Calculated properties

Within DFT-PBE, the (100) surface of PbSi4Ge5 [I-4m2] (4.1 Å film) is found to have a ⟨dNN⟩ of 2.457 Å, a film thickness (nucleus to nucleus) of 3.626 Å and a minimum nearest-neighbour distance of 2.358 Å. Within PET-OMAD-S (machine-learned potential), β-Zr2N2S is found to have a volume per atom of 14.2 Å³/atom. As measured, it has a volume of 14.47 Å³/atom (diffraction). The (0001) facet of hcp Ni (film thickness 8.0 Å) was studied in WC, where its DOS within ~0.2 eV of EF equals 1.913 states/eV per atom, its near-EF spin polarization equals -81.91 % and its largest on-site spin moment equals 0.692 μB. Sb substituting for Mg in MgAl2O4 [I41/amd] (1 in 4) was studied in DFT-PBE, where its net magnetic moment of the simulation cell (spin only) equals 0.999 μB and its largest on-site spin moment equals 0.254 μB. Within PBE+D3(BJ), the (11-20) facet of CsCd4P3 [R-3m] (film thickness 4.3 Å) is found to have an IP of 2.97 eV. Within DFT-PBE, the (1 0 0) facet of TiVGeSi3 [C2] (film thickness 8.3 Å) is found to have a work function of 4.29 eV. Within PET-OMat-S (machine-learned potential), Ba2ZrMnO6 [P4/mmm] (remark: not the ground state) is found to have a C44 of 91.43 GPa and a highest Γ-point phonon frequency of the simulation cell of 675.1 cm⁻¹. The (11-20) surface of In2AlAs2Sb [P3m1] (8.6 Å film) was studied in DFT-PBEsol, where its surface formation energy equals 0.47 J m-2. Within DFT-PBEsol, the (1 1 0) facet of TiGeSi [Fdd2] (film thickness 4.2 Å) is found to have a surface formation energy of 1.56 J m-2. Within r2SCAN+rVV10, a bismuth atom occupying a lead lattice site (BiPb) in In4Sn3Pb [I-42m] (on 1 of 4 sublattice sites) (remark: doubtful: it includes the strain energy of another functional's geometry) is found to have a substitution energy E_sub of -0.18 eV. Within DFT-PBE, the (100) surface of epsilon-Ag3Sn [Pmmn] (9.6 Å film) is found to have a work function of 4.44 eV. FeSe [P4/nmm] was studied in DFT-r2SCAN (remark: doubtful), where its DOS within ~0.2 eV of EF equals 0.722 states/eV per atom and its average Fermi velocity equals 2.481 10⁵ m/s. Within PBE+D3(BJ), Nb substituting for W in TaWSe4 [P-6m2] (1 in 4) (remark: doubtful) is found to have a DOS within ~0.4 eV of EF of 0.498 states/eV per atom. Within DFT-PBEsol, Nb3Cd [Pm-3n] is found to have a mass per unit volume of 9.066 g/cm3, a ⟨dNN⟩ of 2.694 Å, an a-axis length of 5.233 Å and an average nearest-neighbor distance around Cd (CN = 12) of 2.925 Å. Within DFT-PBEsol, Te substituting for Br in Cs2ClBr [P4/mmm] (under +1.2% of biaxial strain in the (001) plane, 1 in 8) is found to have an a-axis length of 4.203 Å, a lattice parameter c of 8.380 Å, a mean distance between the dopant and its 14 nearest neighbours of 3.955 Å and a lattice volume change on a per-atom basis of 1.241 %. Within PET-OMat-S (machine-learned potential), Sn3SiGeC3 [R3m] is found to have a ΔHf of 0.66 eV/atom.